Calculations on zinc-blende ZnTe with PBEsol yield a volume of 27.9 Å3/atom. Experiment gives it a volume of 28.22 Å³/atom (diffraction).

With r2SCAN, we obtain for Pb2SnTi3O9 (space group P4/mmm) (at 6 GPa) a volume of 11.8 Å3/atom.

Calculations on IrO2 (space group R-3m) with rev-vdW-DF2 yield a volume of 12.0 Å3/atom. In experiments on IrO2 (P42/mnm), the volume is 10.68 Å³/atom (diffraction).

With r2SCAN, we obtain for Sr4PdAu3 (space group Pmm2) (+0.75% uniaxial strain along [001]) a volume of 29.1 Å3/atom.

Calculations on Ag2Zn2AlGaSe6 (space group P1) (-1.5% uniaxial strain along [010]) with r2SCAN+D3(BJ) yield a volume of 23.6 Å3/atom.

With r2SCAN, we obtain for Pb5CdSeTe5 (space group P3m1) (-0.8% biaxial strain in the (0001) plane) a volume of 32.5 Å3/atom.

Calculations on Si3GeSn2 (space group P3m1) (-3% biaxial strain in the (0001) plane) with GFN1-xTB (tight binding) yield a volume of 24.7 Å3/atom.

With PBEsol, we obtain for BaSr3SeTe3 (space group Amm2) (+2% biaxial strain in the (010) plane) a volume of 37.2 Å3/atom.

Calculations on Ca2Ag2PbSn3 (space group Cm) (at 0.5 GPa) with SOGGA yield a volume of 24.3 Å3/atom.

Calculations on LaAg2Pb2 (space group I4/mmm) with PBEsol yield a volume of 25.6 Å3/atom.

Calculations on AgCuCl6 (space group R-3) with GFN1-xTB (tight binding) yield a volume of 26.0 Å3/atom.

Calculations on Cu6SnMoS8 (space group F-43m) (at 4 GPa) with PET-OMat-S+D3(BJ) (machine-learned potential) yield a volume of 18.0 Å3/atom.

Calculations on Cr4AuGeC2 (space group P-6m2) with PBEsol yield a volume of 11.1 Å3/atom.

Calculations on Al5As3Se3 (space group Pmm2) (at 0.5 GPa) with r2SCAN yield a volume of 23.8 Å3/atom.

With r2SCAN, we obtain for InAl5SbAs5 (space group P3m1) a volume of 24.8 Å3/atom.

With PBEsol, we obtain for IrCuZnGa (space group I-4m2) a volume of 13.2 Å3/atom.